DFT results

ZrTaRh₂ in P4/mmm, #123 / SevenNet-0 (machine-learned potential) (remark: doubtful: it relaxed to a cell whose proportions differ from the given one's by over 8%; without LO-TO splitting) / highest Γ-point phonon frequency 150 cm^-1
Zr3RhGa3Ge2 in P-62m / PBEsol (remark: without LO-TO splitting) / highest Γ-point phonon frequency 255 cm^-1
Zn5S3SeTe in R3m / PET-OMat-S (machine-learned potential) (remark: without LO-TO splitting) / highest Γ-point phonon frequency 318 cm^-1
PdPtAuCu₂ in Cm, #8, external pressure of 2.5 GPa / r2SCAN (remark: without LO-TO splitting) / highest Γ-point phonon frequency 211 cm^-1
NaScTe₂ in P3̄m1, #164 / PBEsol (remark: without LO-TO splitting) / highest Γ-point phonon frequency 257 cm^-1
HfMo2N in Cmmm / PBEsol (remark: without LO-TO splitting) / highest Γ-point phonon frequency 593 cm^-1
nickel mononitride (NiN) in F4̄3m, #216 / PET-OMat-S (machine-learned potential) (remark: without LO-TO splitting) / highest Γ-point phonon frequency 515 cm^-1
Be₃CdZn₂Se₆ in P3m1, #156 / r2SCAN (remark: without LO-TO splitting) / highest Γ-point phonon frequency 550 cm^-1
YZnSn₂ in P4/nmm, #129 / HSE06 (remark: without LO-TO splitting) / highest Γ-point phonon frequency 182 cm^-1
Sn₃TaC in Pm3̄m, #221 / r2SCAN (remark: without LO-TO splitting) / highest Γ-point phonon frequency 393 cm^-1
InCdVBr₆ in P312, #149 / SevenNet-l3i5 (machine-learned potential) (remark: without LO-TO splitting) / highest Γ-point phonon frequency 205 cm^-1
HfTi₂Te₆ in P3̄1m, #162, biaxially strained by -2% in the (0001) plane / r²SCAN+D3(BJ) (remark: without LO-TO splitting) / highest Γ-point phonon frequency 256 cm^-1
Cu₂ZnI₄ in I4̄2m, #121 / r2SCAN (remark: without LO-TO splitting) / highest Γ-point phonon frequency 171 cm^-1
BaCuZnSn in R3m / HSE03 (remark: without LO-TO splitting) / highest Γ-point phonon frequency 167 cm^-1
NiZnTe in P4/nmm / PBEsol (remark: without LO-TO splitting) / highest Γ-point phonon frequency 187 cm^-1
EuC2 in I4/mmm, +1% biaxial strain in the (001) plane / PBEsol (remark: without LO-TO splitting) / highest Γ-point phonon frequency 1736 cm^-1 [experiment: unstrained EuC2 (C2/c): highest zone-centre phonon 1837 cm⁻¹ (powder, Raman)]